crystal	space group	system	theory	volume [Å³/atom]	experiment
LaNi3PtGa6	Amm2	-	DFT-r2SCAN	16	-
tetragonal TaRu	-	+0.75% axial strain in the [001] direction	PET-OMat-S (machine-learned potential)	16	unstrained TaRu (P4/mmm): volume = 15.79 Å³/atom (diffraction)
Co2PtNi3	P3m1	-	DFT-PBEsol	11	-
RbLi2YCl6	R-3	-	DFT-r2SCAN	29	-
SrNiO3	P63mc	(11-20) biaxial strain, ε = -0.75%	DFT-PBEsol	12	-
AuGe4GaSb4	P2	under an applied pressure of 3 GPa	optB88-vdW	24	-
Pr2GeBr2	P-3m1	-	r²SCAN+D3(BJ)	32	-
SrPb2Hf3O9	Cmmm	-	DFT-r2SCAN	14	-
PbMgSSe	R3m	under an applied pressure of 4 GPa	PET-OMAD-S (machine-learned potential)	21	-
SnNiIn2	P3m1	-	rSCAN	22	-
Sn4HgS5	R-3m	-	DFT-PBEsol	23	-
SrPd2Pb2	P4/nmm	-	DFT-HSE06	25	-
wolframite InNbO4	-	-	DFT-PBEsol	12	volume = 11.96 Å³/atom (diffraction)
ordered Zr0.5Ti0.5SnSe	P4mm	under an applied pressure of 2 GPa	DFT-PBEsol	20	-
HgSnBi2	Pmmn	-	DFT-PBEsol	29	-
HP2-SiS2	P21/c	-	DFT-PBEsol	22	SiS2 (I-42d): volume = 21.34 Å³/atom (diffraction)
PtPd2Au	P4/mmm	(001) biaxial strain, ε = +3%	DFT-HSE06	16	-
Ni5Co2Ag4	Cm	-	EAM (force field)	14	-
Ti3In	P4/mmm	-	HISS	18	-
Ta2W5	C2/m	(001) biaxial strain, ε = +3%	EAM (force field)	17	-
Cs2KHTe2O8	C2/m	-	MACE-MPA-0 (machine-learned potential)	21	-
Fe3Co3Ni2	P4mm	-	DFT-PBEsol	11	-
In3Te4	R-3m	-	rVV10	32	-
ZrIr2Co	P4/mmm	(100) biaxial strain, ε = -2.4%	DFT-r2SCAN	14	-